Relaxed structures from a DFT study of B on Sb's site in Sb2Se3 (Pnma)

They can include metastable forms and reference structures, such as a clean host or a free molecule. Learned potentials proposed many of the starting structures, and made any amorphous part.

A periodic cell (BSb23Se36, charge -2), relaxed in r2SCAN+rVV10 with forces of up to 0.16 eV/Å left:
60
Lattice="0 0 -11.609 0 -11.9659 0 -12.0115 0 0" pbc="T T T"
Sb -4.312 -4.994 -11.19
Se -10.429 -1.283 -11.23
Sb -4.256 -1.049 -11.185
Sb -4.224 -9.012 -11.148
Se -10.457 -5.021 -10.99
Se -10.34 -8.987 -10.759
Se -6.636 -8.985 -10.13
Se -6.664 -5.01 -10.083
Se -6.665 -1.018 -10.116
Sb -11.76 -2.982 -9.873
Sb -11.69 -6.943 -9.633
Se -3.504 -10.987 -9.354
Se -3.49 -7.001 -9.35
Se -3.503 -3.005 -9.349
B -10.686 -10.049 -9.142
Se -9.337 -11.213 -8.448
Se -0.356 -9.636 -8.213
Se -9.568 -2.933 -8.087
Se -9.611 -6.877 -7.935
Sb -5.677 -10.928 -7.81
Sb -5.646 -6.952 -7.758
Sb -5.677 -2.991 -7.788
Se -0.676 -4.997 -7.164
Se -0.784 -1.006 -7.244
Se -4.463 -8.954 -6.413
Se -4.462 -4.965 -6.422
Se -4.519 -0.965 -6.445
Sb -10.358 -0.895 -6.446
Sb -10.266 -4.812 -6.251
Sb -10.904 -8.744 -6.164
Sb -1.382 -7.194 -5.396
Sb -1.779 -2.998 -5.314
Sb -1.835 -11.087 -5.183
Se -7.608 -11.009 -5.193
Se -7.561 -7.028 -5.179
Se -7.525 -3.031 -5.182
Se -11.439 -10.888 -4.288
Se -11.407 -2.871 -4.281
Sb -6.404 -9.029 -3.861
Se -11.302 -6.755 -3.897
Sb -6.347 -1.015 -3.864
Sb -6.375 -5.031 -3.793
Se -2.508 -8.961 -3.459
Se -2.576 -4.954 -3.513
Se -2.586 -0.967 -3.478
Se -8.565 -4.99 -2.264
Se -8.519 -0.997 -2.277
Se -8.557 -8.99 -2.235
Sb -0.409 -4.936 -2.104
Sb -0.403 -8.987 -1.895
Sb -0.285 -0.902 -1.736
Se -5.367 -10.979 -1.497
Se -5.362 -6.978 -1.508
Se -5.362 -3 -1.508
Se -1.495 -6.937 -0.573
Sb -7.747 -6.988 -0.459
Sb -7.82 -2.936 -0.467
Se -1.656 -2.763 -0.516
Sb -7.731 -10.977 -0.414
Se -1.451 -10.9 -0.391

A periodic cell (BSb23Se36), relaxed in r2SCAN+rVV10 with forces of up to 0.11 eV/Å left:
60
Lattice="0 0 -11.609 0 -11.9659 0 -12.0115 0 0" pbc="T T T"
Sb -4.27 -4.953 -11.168
Sb -4.283 -0.958 -11.16
Sb -4.281 -8.95 -11.15
Se -10.605 -9.352 -10.883
Se -10.516 -5.034 -10.888
Se -10.656 -0.708 -10.874
Se -6.665 -8.962 -10.098
Se -6.654 -4.972 -10.107
Se -6.663 -0.982 -10.097
B -10.395 -11.018 -9.852
Sb -11.624 -7.112 -9.513
Sb -11.632 -2.99 -9.498
Se -3.483 -10.947 -9.359
Se -3.476 -6.955 -9.35
Se -3.463 -2.975 -9.359
Se -9.508 -10.997 -8.104
Se -9.446 -7.041 -8.023
Se -9.449 -2.975 -8.029
Sb -5.669 -10.925 -7.824
Sb -5.64 -6.931 -7.781
Sb -5.627 -2.953 -7.782
Se -0.56 -5.002 -7.421
Se -0.66 -9 -7.301
Se -0.666 -0.994 -7.294
Se -4.5 -8.937 -6.428
Se -4.47 -4.939 -6.412
Se -4.496 -0.938 -6.428
Sb -10.31 -8.97 -6.216
Sb -10.234 -5.013 -6.232
Sb -10.305 -1.046 -6.231
Sb -1.767 -10.98 -5.434
Sb -1.742 -7.005 -5.439
Sb -1.742 -2.969 -5.437
Se -7.588 -10.993 -5.163
Se -7.567 -6.994 -5.167
Se -7.562 -3.016 -5.172
Se -11.351 -6.996 -4.391
Se -11.358 -3.006 -4.383
Se -11.429 -10.979 -4.316
Sb -6.427 -9.002 -3.802
Sb -6.399 -5.003 -3.791
Sb -6.43 -1.008 -3.797
Se -2.542 -8.924 -3.633
Se -2.47 -4.991 -3.56
Se -2.547 -1.049 -3.625
Se -8.596 -8.966 -2.235
Se -8.578 -4.979 -2.231
Se -8.6 -0.999 -2.235
Sb -0.451 -9.012 -2.007
Sb -0.433 -0.918 -2.027
Sb -0.367 -4.96 -1.94
Se -5.37 -10.957 -1.505
Se -5.413 -6.96 -1.487
Se -5.413 -2.986 -1.477
Se -1.672 -10.959 -0.711
Se -1.5 -6.982 -0.577
Se -1.493 -2.943 -0.594
Sb -7.759 -10.97 -0.459
Sb -7.791 -6.975 -0.425
Sb -7.795 -2.994 -0.415

A periodic cell (BSb23Se36, charge -1, atomic moments summing to 0.5 μB), relaxed in r2SCAN+rVV10 with forces of up to 0.12 eV/Å left:
60
Lattice="0 0 -11.609 0 -11.9659 0 -12.0115 0 0" pbc="T T T"
Sb -4.272 -8.972 -11.182
Sb -4.267 -0.948 -11.185
Sb -4.242 -4.959 -11.141
Se -10.521 -9.336 -10.898
Se -10.508 -5.018 -10.91
Se -10.52 -0.729 -10.904
Se -6.66 -8.97 -10.112
Se -6.644 -4.982 -10.112
Se -6.647 -0.989 -10.105
B -10.29 -11.021 -9.912
Sb -11.67 -7.064 -9.597
Sb -11.702 -3.012 -9.628
Se -3.48 -10.95 -9.367
Se -3.472 -6.968 -9.347
Se -3.464 -2.979 -9.346
Se -9.497 -10.992 -8.115
Se -9.512 -7.01 -8.03
Se -9.53 -2.997 -8.037
Sb -5.664 -10.928 -7.821
Sb -5.645 -6.941 -7.787
Sb -5.643 -2.954 -7.79
Se -0.696 -8.995 -7.298
Se -0.64 -4.987 -7.313
Se -0.707 -0.971 -7.284
Se -4.493 -8.941 -6.432
Se -4.486 -4.945 -6.404
Se -4.488 -0.951 -6.436
Sb -10.333 -1.051 -6.28
Sb -10.343 -8.951 -6.24
Sb -10.282 -4.996 -6.227
Sb -1.781 -10.965 -5.401
Sb -1.752 -6.98 -5.43
Sb -1.75 -2.97 -5.427
Se -7.582 -10.996 -5.162
Se -7.561 -7.012 -5.166
Se -7.564 -3.016 -5.173
Se -11.444 -10.963 -4.28
Se -11.378 -7.015 -4.348
Se -11.377 -2.977 -4.344
Sb -6.409 -9.011 -3.793
Sb -6.397 -5.01 -3.806
Sb -6.414 -1.016 -3.8
Se -2.557 -8.926 -3.585
Se -2.541 -1.022 -3.576
Se -2.49 -4.979 -3.538
Se -8.582 -8.978 -2.238
Se -8.574 -4.984 -2.231
Se -8.579 -1.001 -2.236
Sb -0.444 -9.025 -1.999
Sb -0.403 -0.899 -2.023
Sb -0.37 -4.967 -1.948
Se -5.34 -10.961 -1.509
Se -5.402 -6.968 -1.488
Se -5.398 -2.992 -1.48
Se -1.618 -10.969 -0.626
Se -1.512 -6.978 -0.582
Se -1.49 -2.958 -0.583
Sb -7.761 -10.975 -0.436
Sb -7.781 -6.991 -0.426
Sb -7.784 -2.997 -0.422

A periodic cell (BSb23Se36, charge -2), relaxed in r2SCAN+rVV10 with forces of up to 0.15 eV/Å left:
60
Lattice="0 0 -11.609 0 -11.9659 0 -12.0115 0 0" pbc="T T T"
Sb -4.277 -4.864 -11.283
Sb -4.303 -8.898 -11.131
Se -10.486 -9.079 -10.96
Se -10.473 -5.073 -10.963
Sb -4.337 -0.868 -11.035
Se -10.492 -1.063 -10.896
Se -6.649 -4.954 -10.156
Se -6.628 -8.938 -9.993
Se -6.699 -0.95 -10.011
Sb -11.707 -3.076 -9.651
Sb -11.753 -11.042 -9.594
Sb -11.672 -7.074 -9.618
Se -3.488 -6.921 -9.393
Se -3.528 -10.907 -9.271
Se -3.51 -2.937 -9.338
Se -9.548 -11.004 -8.063
Se -9.51 -7.023 -8.052
Se -9.54 -3.054 -8.038
Sb -5.667 -6.908 -7.857
Sb -5.817 -10.805 -7.738
Sb -5.657 -3.004 -7.717
Se -0.655 -9.013 -7.28
Se -0.668 -1.038 -7.278
Se -0.674 -5.039 -7.243
Se -4.499 -8.9 -6.446
Se -4.463 -4.991 -6.393
Sb -10.226 -9.05 -6.256
Sb -10.282 -1.062 -6.258
Se -4.502 -1.086 -6.314
Sb -10.303 -5.036 -6.209
Se -7.532 -10.827 -5.352
Sb -1.739 -7.016 -5.353
Sb -1.748 -10.986 -5.312
Sb -1.813 -3.015 -5.326
Se -7.63 -6.964 -5.149
Se -7.607 -2.977 -5.109
Se -11.361 -11.009 -4.303
Se -11.369 -7.003 -4.284
Se -11.388 -3.025 -4.291
Sb -6.137 -1.126 -4.105
Sb -6.327 -8.953 -4.041
Sb -6.456 -5.036 -3.771
Se -2.483 -9.007 -3.526
Se -2.526 -5.008 -3.52
Se -2.473 -1.027 -3.502
Se -8.398 -9.277 -2.126
Se -8.524 -4.99 -2.145
Sb -0.329 -4.988 -2.006
Sb -0.27 -0.988 -1.969
Se -8.431 -0.607 -2.049
Sb -0.3 -8.989 -1.924
B -7.414 -10.937 -1.659
Se -5.476 -10.921 -1.506
Se -5.341 -6.929 -1.483
Se -5.36 -2.922 -1.502
Se -1.53 -10.979 -0.64
Se -1.527 -6.991 -0.633
Se -1.501 -2.978 -0.618
Sb -7.675 -2.764 -0.357
Sb -7.654 -7.019 -0.306

A periodic cell (BSb23Se36), relaxed in r2SCAN+rVV10 with forces of up to 0.14 eV/Å left:
60
Lattice="0 0 -11.609 0 -11.9659 0 -12.0115 0 0" pbc="T T T"
Sb -4.253 -4.971 -11.217
Sb -4.298 -8.956 -11.106
Sb -4.312 -0.992 -11.107
Se -10.457 -9.009 -10.98
Se -10.473 -5.03 -10.986
Se -10.479 -1.054 -10.986
Se -6.665 -4.99 -10.154
Se -6.656 -8.976 -10.039
Se -6.659 -0.983 -10.037
Sb -11.674 -7.027 -9.659
Sb -11.689 -3.022 -9.661
Sb -11.663 -11.002 -9.642
Se -3.473 -6.974 -9.359
Se -3.443 -10.962 -9.304
Se -3.506 -2.985 -9.343
Se -9.514 -10.984 -8.056
Se -9.539 -3.013 -8.054
Se -9.53 -6.989 -8.045
Sb -5.665 -10.94 -7.84
Sb -5.67 -6.964 -7.825
Sb -5.7 -2.975 -7.809
Se -0.664 -8.978 -7.292
Se -0.675 -4.981 -7.256
Se -0.666 -0.994 -7.293
Se -4.498 -8.932 -6.428
Se -4.488 -4.962 -6.425
Se -4.519 -0.989 -6.423
Sb -10.296 -8.989 -6.257
Sb -10.296 -1.02 -6.261
Sb -10.297 -5.003 -6.233
Sb -1.763 -6.955 -5.355
Sb -1.762 -2.984 -5.355
Se -7.506 -11.007 -5.265
Sb -1.749 -10.952 -5.348
Se -7.607 -7.019 -5.12
Se -7.616 -3.014 -5.125
Se -11.382 -10.975 -4.309
Se -11.383 -6.985 -4.311
Se -11.381 -2.994 -4.306
Sb -6.288 -9.002 -3.959
Sb -6.289 -1.031 -3.969
Sb -6.426 -5.009 -3.77
Se -2.514 -8.966 -3.541
Se -2.526 -4.976 -3.545
Se -2.524 -0.98 -3.54
Se -8.529 -4.989 -2.16
Se -8.394 -9.313 -2.14
Se -8.408 -0.676 -2.111
Sb -0.348 -8.954 -1.969
Sb -0.348 -4.956 -1.997
Sb -0.358 -0.96 -1.975
B -7.413 -10.977 -1.71
Se -5.466 -10.974 -1.56
Se -5.325 -6.998 -1.485
Se -5.339 -2.97 -1.478
Se -1.549 -10.928 -0.624
Se -1.542 -6.944 -0.63
Se -1.553 -2.963 -0.632
Sb -7.66 -7.066 -0.351
Sb -7.679 -2.905 -0.35

A periodic cell (BSb23Se36, charge -1, atomic moments summing to 0.5 μB), relaxed in r2SCAN+rVV10 with forces of up to 0.16 eV/Å left:
60
Lattice="0 0 -11.609 0 -11.9659 0 -12.0115 0 0" pbc="T T T"
B -11.437 -10.956 -11.22
Sb -4.247 -8.95 -11.068
Sb -4.244 -4.958 -11.098
Sb -4.25 -0.968 -11.071
Se -10.488 -9.273 -10.935
Se -10.539 -5.04 -10.905
Se -10.465 -0.654 -10.903
Se -6.639 -8.975 -10.019
Se -6.635 -4.981 -10.05
Se -6.638 -0.982 -10.022
Sb -11.804 -2.989 -9.768
Sb -11.817 -7.04 -9.746
Se -3.463 -10.949 -9.271
Se -3.484 -6.963 -9.275
Se -3.487 -2.969 -9.276
Se -9.566 -7.042 -8.115
Se -9.555 -2.978 -8.11
Se -9.577 -10.964 -7.981
Sb -5.676 -10.924 -7.738
Sb -5.669 -6.946 -7.691
Sb -5.672 -2.939 -7.692
Se -0.705 -4.97 -7.258
Se -0.673 -8.947 -7.169
Se -0.681 -0.986 -7.186
Se -4.474 -8.929 -6.365
Sb -10.266 -5.018 -6.41
Se -4.479 -4.936 -6.356
Se -4.467 -0.953 -6.364
Sb -10.217 -9.07 -6.291
Sb -10.232 -0.936 -6.315
Sb -1.704 -10.933 -5.387
Sb -1.744 -6.972 -5.342
Sb -1.743 -2.925 -5.344
Se -7.487 -11.002 -5.073
Se -7.55 -7.017 -5.115
Se -7.556 -3.02 -5.112
Se -11.358 -10.956 -4.253
Se -11.432 -6.924 -4.162
Se -11.421 -3.024 -4.176
Sb -6.371 -5.014 -3.801
Sb -6.328 -9.009 -3.721
Sb -6.322 -1.028 -3.732
Se -2.515 -8.978 -3.48
Se -2.589 -4.95 -3.463
Se -2.492 -0.944 -3.468
Se -8.52 -8.976 -2.198
Se -8.545 -4.989 -2.177
Se -8.509 -1.009 -2.193
Sb -0.292 -8.815 -2.1
Sb -0.246 -1.085 -2.122
Sb -0.391 -4.955 -2.041
Se -5.318 -10.959 -1.472
Se -5.369 -6.967 -1.399
Se -5.374 -2.993 -1.399
Se -1.532 -6.977 -0.574
Se -1.495 -2.924 -0.567
Se -1.224 -10.974 -0.452
Sb -7.734 -10.994 -0.392
Sb -7.755 -6.985 -0.377
Sb -7.76 -3.02 -0.372

A periodic cell (BSb23Se36, charge -2), relaxed in r2SCAN+rVV10 with forces of up to 0.13 eV/Å left:
60
Lattice="0 0 -11.609 0 -11.9659 0 -12.0115 0 0" pbc="T T T"
B -11.353 -10.96 -11.325
Se -10.442 -4.968 -11.174
Se -10.52 -9.233 -11.107
Sb -4.306 -8.987 -11.118
Sb -4.258 -4.966 -11.056
Sb -4.311 -0.941 -11.119
Se -10.499 -0.7 -11.043
Sb -0.287 -6.476 -10.115
Se -6.675 -4.978 -10.064
Sb -0.345 -3.509 -10.068
Se -6.686 -8.962 -10.048
Se -6.691 -0.989 -10.049
Se -3.49 -10.948 -9.317
Se -3.515 -6.968 -9.29
Se -3.521 -2.966 -9.294
Se -9.554 -6.993 -8.16
Se -9.54 -10.953 -8.098
Se -9.514 -3.011 -8.143
Sb -5.694 -10.921 -7.742
Sb -5.734 -6.943 -7.681
Sb -5.736 -2.934 -7.656
Se -0.645 -0.963 -7.254
Se -0.661 -8.987 -7.214
Se -0.647 -5.001 -7.114
Sb -10.117 -5.006 -6.478
Sb -10.167 -0.996 -6.472
Sb -10.166 -9 -6.447
Se -4.465 -8.923 -6.414
Se -4.484 -4.934 -6.396
Se -4.457 -0.939 -6.406
Sb -1.663 -10.967 -5.414
Sb -1.731 -7.056 -5.41
Sb -1.719 -2.92 -5.434
Se -7.463 -11.001 -5.099
Se -7.477 -7.021 -5.119
Se -7.476 -3.003 -5.116
Se -11.37 -10.955 -4.187
Se -11.438 -6.971 -4.174
Se -11.419 -2.986 -4.219
Sb -6.304 -5.016 -3.789
Sb -6.287 -9.03 -3.713
Sb -6.285 -0.998 -3.715
Se -2.586 -4.954 -3.603
Se -2.546 -8.998 -3.502
Se -2.513 -0.972 -3.49
Sb -0.354 -4.963 -2.282
Se -8.503 -8.977 -2.246
Sb -0.273 -8.923 -2.151
Se -8.513 -4.976 -2.243
Se -8.509 -1 -2.238
Sb -0.247 -1.046 -2.154
Se -5.397 -10.953 -1.425
Se -5.39 -6.966 -1.44
Se -5.381 -2.987 -1.437
Se -1.648 -6.907 -0.767
Se -1.643 -2.999 -0.739
Se -1.208 -10.985 -0.468
Sb -7.775 -7.002 -0.417
Sb -7.764 -2.998 -0.407
Sb -7.942 -10.996 -0.337

A periodic cell (BSb23Se36, charge -1, atomic moments summing to 0.5 μB), relaxed in r2SCAN+rVV10 with forces of up to 0.14 eV/Å left:
60
Lattice="0 0 -11.609 0 -11.9659 0 -12.0115 0 0" pbc="T T T"
Sb -4.279 -8.955 -11.178
Sb -4.254 -4.951 -11.164
Sb -4.272 -0.945 -11.176
Se -10.526 -9.343 -10.892
Se -10.524 -5.01 -10.924
Se -10.552 -0.733 -10.89
Se -6.666 -8.967 -10.107
Se -6.652 -4.974 -10.115
Se -6.653 -0.979 -10.097
B -10.296 -11.029 -9.904
Sb -11.66 -7.055 -9.581
Sb -11.697 -3.005 -9.572
Se -3.485 -10.94 -9.365
Se -3.485 -6.955 -9.356
Se -3.469 -2.973 -9.353
Se -9.482 -11.007 -8.12
Se -9.492 -7.012 -8.04
Se -9.516 -3.009 -8.038
Sb -5.667 -10.919 -7.825
Sb -5.65 -6.935 -7.777
Sb -5.645 -2.939 -7.791
Se -0.68 -9 -7.314
Se -0.623 -4.994 -7.325
Se -0.687 -0.989 -7.293
Se -4.493 -8.933 -6.433
Se -4.483 -4.935 -6.409
Se -4.494 -0.943 -6.431
Sb -10.326 -8.969 -6.255
Sb -10.324 -1.061 -6.261
Sb -10.275 -5.016 -6.219
Sb -1.758 -10.978 -5.423
Sb -1.739 -6.997 -5.429
Sb -1.75 -2.988 -5.41
Se -7.583 -10.99 -5.159
Se -7.562 -7.002 -5.164
Se -7.57 -3.013 -5.172
Se -11.421 -10.97 -4.305
Se -11.365 -7.024 -4.348
Se -11.369 -2.992 -4.343
Sb -6.413 -9.009 -3.787
Sb -6.392 -5.004 -3.809
Sb -6.421 -1.014 -3.799
Se -2.542 -8.939 -3.598
Se -2.534 -1.019 -3.586
Se -2.484 -4.992 -3.542
Se -8.589 -8.968 -2.238
Se -8.572 -4.978 -2.228
Se -8.589 -0.999 -2.24
Sb -0.44 -9.027 -1.994
Sb -0.408 -0.911 -2.008
Sb -0.366 -4.97 -1.927
Se -5.35 -10.954 -1.52
Se -5.41 -6.958 -1.485
Se -5.407 -2.984 -1.476
Se -1.639 -10.974 -0.642
Se -1.516 -6.987 -0.588
Se -1.503 -2.955 -0.588
Sb -7.772 -10.968 -0.451
Sb -7.791 -6.975 -0.415
Sb -7.794 -2.993 -0.416

A periodic cell (BSb47Se72, charge -1, atomic moments summing to 0.5 μB), relaxed in r2SCAN+rVV10:
120
Lattice="0 11.9659 11.609 0 11.9659 -11.609 -12.0115 0 11.609" pbc="T T T"
Se -0.652 10.973 -7.27
Se -0.653 14.906 -7.276
Sb -1.728 9.093 -5.453
Sb -1.714 12.939 -5.448
Sb -6.355 10.951 -3.838
Se -2.586 6.951 -3.58
Se -2.54 10.966 -3.574
Se -2.548 14.931 -3.582
Se -8.527 10.957 -2.301
Sb -0.3 3.133 -2.233
Sb -0.389 7.05 -2.112
Sb -0.373 18.855 -2.123
Sb -0.373 10.97 -2.045
Sb -0.385 14.925 -2.049
Se -5.385 8.977 -1.515
Se -5.345 12.954 -1.548
Se -5.382 16.925 -1.511
Se -1.493 4.962 -0.669
Se -1.477 20.936 -0.665
Se -1.535 8.988 -0.638
Se -1.529 12.95 -0.623
Se -1.53 16.923 -0.645
Sb -7.77 8.948 -0.482
Sb -7.75 12.933 -0.475
Sb -4.256 7.016 0.4
Sb -4.275 10.989 0.42
Sb -4.27 14.925 0.43
Sb -4.252 18.901 0.408
Se -10.507 11.372 0.518
Se -6.643 6.986 1.452
Se -6.671 10.969 1.457
Se -6.661 14.927 1.474
Se -3.462 5.004 2.216
Se -3.499 8.984 2.228
Se -3.52 12.945 2.242
Se -3.489 16.925 2.234
Se -3.456 20.915 2.22
Se -9.541 9.015 3.442
Se -9.558 16.853 3.428
Se -9.535 12.935 3.516
Sb -5.64 4.989 3.799
Sb -5.675 8.982 3.799
Sb -5.726 12.961 3.813
Sb -5.672 16.934 3.793
Sb -5.639 20.942 3.788
Se -0.678 6.95 4.28
Se -0.628 10.941 4.267
Se -0.629 14.956 4.266
Se -0.672 18.958 4.285
Se -4.458 2.999 5.135
Se -4.471 6.997 5.148
Se -4.486 10.965 5.148
Se -4.482 14.941 5.147
Se -4.475 18.924 5.143
Se -4.455 22.924 5.131
Sb -10.197 11.043 5.224
Sb -10.198 14.832 5.226
Sb -10.278 18.813 5.243
Sb -10.268 7.077 5.254
Sb -1.727 4.837 6.147
Sb -1.762 8.881 6.241
Sb -1.729 12.943 6.2
Sb -1.765 17.063 6.185
Se -7.526 0.974 6.403
Se -7.542 4.965 6.39
Se -7.545 8.952 6.407
Se -7.491 12.94 6.438
Se -7.554 16.93 6.403
Se -7.539 20.926 6.392
Se -11.409 4.998 7.3
Se -11.42 8.945 7.326
Se -11.383 12.945 7.288
Se -11.42 16.95 7.31
Sb -6.368 6.956 7.739
Sb -6.371 18.923 7.731
Sb -6.373 2.964 7.777
Sb -6.316 10.936 7.779
Sb -6.324 14.938 7.779
Se -2.576 6.984 8.031
Se -2.53 10.99 8.048
Se -2.532 14.911 8.023
Se -8.544 2.979 9.312
Se -8.533 6.961 9.331
Se -8.507 10.951 9.333
Se -8.511 14.947 9.333
Se -8.534 18.929 9.326
Sb -0.286 10.857 9.476
Se -5.352 8.941 10.101
Se -5.342 12.954 10.056
Se -5.347 16.959 10.102
Sb -7.765 4.97 11.131
Sb -7.735 8.958 11.14
Sb -7.719 12.951 11.114
Se -1.246 13.006 11.062
Sb -7.732 16.938 11.145
B -11.469 1.078 11.915
Sb -4.215 10.928 12.04
Sb -4.219 14.994 12.036
Se -10.483 2.743 12.247
Se -10.496 6.907 12.214
Se -10.448 10.95 12.231
Se -10.45 14.939 12.226
Se -10.47 18.951 12.206
Se -6.639 6.951 13.069
Se -6.604 10.955 13.074
Se -6.608 14.951 13.077
Sb -11.789 4.9 13.391
Sb -11.762 20.936 13.38
Sb -11.652 8.95 13.545
Sb -11.647 16.945 13.527
Sb -11.665 12.95 13.559
Se -3.423 12.956 13.823
Se -9.483 8.914 15.126
Se -9.477 12.945 15.145
Se -9.484 16.974 15.13
Sb -5.602 12.964 15.353
Sb -10.262 10.939 16.909
Sb -10.26 14.956 16.907
Se -11.393 8.944 18.921
Se -11.357 12.951 18.863

A periodic cell (BSb47Se72, charge -2), relaxed in r2SCAN+rVV10:
120
Lattice="0 11.9659 11.609 0 11.9659 -11.609 -12.0115 0 11.609" pbc="T T T"
Se -0.63 14.849 -7.284
Se -0.669 10.897 -7.183
Sb -1.733 9.022 -5.352
Sb -1.696 12.865 -5.388
Sb -6.33 10.989 -3.849
Se -2.516 14.978 -3.568
Se -2.625 6.951 -3.472
Se -2.585 11.02 -3.492
Sb -0.257 18.881 -2.43
Sb -0.263 3.178 -2.275
Se -8.514 10.966 -2.315
Sb -0.351 10.922 -2.095
Sb -0.413 7.053 -2.039
Sb -0.27 14.876 -2.036
Se -5.355 8.967 -1.55
Se -5.363 12.95 -1.534
Se -5.39 16.929 -1.492
Se -1.564 17.016 -0.822
Se -1.587 20.9 -0.839
Se -1.502 4.895 -0.622
Se -1.543 9.013 -0.58
Se -1.548 13.028 -0.621
Sb -7.736 8.941 -0.514
Sb -7.78 12.894 -0.452
Sb -4.243 7.004 0.428
Sb -4.28 10.952 0.411
Sb -4.272 14.883 0.417
Sb -4.26 18.916 0.439
Se -10.567 11.382 0.468
Se -6.656 6.989 1.43
Se -6.685 10.949 1.447
Se -6.648 14.929 1.505
Sb -0.175 17.463 1.458
Sb -0.29 20.448 1.453
Se -3.519 5.004 2.239
Se -3.519 12.923 2.235
Se -3.472 16.929 2.216
Se -3.476 20.946 2.218
Se -3.539 8.981 2.25
Se -9.546 8.968 3.398
Se -9.517 16.812 3.424
Se -9.521 12.811 3.513
Sb -5.709 4.992 3.843
Sb -5.712 12.946 3.821
Sb -5.666 16.932 3.788
Sb -5.665 20.956 3.814
Sb -5.718 8.971 3.861
Se -0.632 6.945 4.196
Se -0.619 10.996 4.258
Se -0.696 15.048 4.322
Se -0.661 18.993 4.525
Sb -10.093 7.033 5.095
Se -4.454 14.929 5.123
Se -4.447 18.939 5.118
Se -4.448 22.955 5.132
Se -4.473 3.021 5.154
Se -4.485 6.977 5.156
Sb -10.17 10.89 5.189
Se -4.475 10.943 5.159
Sb -10.176 14.75 5.182
Sb -10.25 18.872 5.175
Sb -1.719 4.797 6.13
Sb -1.728 9.024 6.186
Sb -1.685 13.047 6.151
Sb -1.771 17.062 6.244
Se -7.525 1.008 6.404
Se -7.528 4.998 6.423
Se -7.468 12.951 6.45
Se -7.498 16.933 6.38
Se -7.5 20.946 6.376
Se -7.5 8.974 6.459
Se -11.38 16.95 7.273
Se -11.44 5.029 7.413
Se -11.369 12.933 7.368
Se -11.468 8.968 7.538
Sb -6.297 18.933 7.697
Sb -6.374 2.992 7.804
Sb -6.342 6.974 7.798
Sb -6.289 10.963 7.835
Sb -6.273 14.939 7.771
Se -2.539 6.984 7.922
Se -2.492 10.968 8.025
Se -2.525 14.887 8.07
Se -8.555 3.002 9.336
Se -8.511 10.96 9.334
Se -8.474 14.961 9.292
Se -8.473 18.932 9.259
Se -8.527 6.978 9.36
Sb -0.257 10.957 9.551
Se -5.378 8.972 10.119
Se -5.353 12.976 10.072
Se -5.336 16.968 10.087
Sb -7.788 13.031 11.133
Se -1.27 13.005 11.079
Sb -7.721 16.959 11.128
Sb -7.77 4.971 11.157
Sb -7.759 8.997 11.156
B -11.492 1.092 11.943
Sb -4.258 10.992 12.043
Se -10.42 14.84 12.034
Sb -4.253 15.004 12.021
Se -10.38 19.004 11.983
Se -10.438 10.94 12.229
Se -10.5 6.895 12.256
Se -10.487 2.734 12.371
Se -6.635 6.971 13.11
Se -6.629 10.987 13.106
Se -6.656 14.976 13.057
Sb -11.701 13.025 13.305
Sb -11.804 4.865 13.451
Sb -11.66 8.945 13.553
Se -3.458 12.988 13.832
Se -9.566 17.053 15.003
Se -9.451 8.971 15.095
Se -9.497 13.077 15.074
Sb -5.631 12.979 15.376
Sb -10.234 11.092 16.838
Sb -10.25 15.089 16.767
Se -11.345 8.961 18.845
Se -11.332 12.978 18.844
